DFT results

carbon dioxide (CO2) in P42/mnm, tetragonal, at 2 GPa | LDA | average volume per atom: 11 Å³/atom [observed: CO2 (Pa-3) at ambient pressure: volume = 14.82 Å³/atom (150 K, diffraction)]
AuCuSb in F-43m | MS-B86bl | average volume per atom: 20 Å³/atom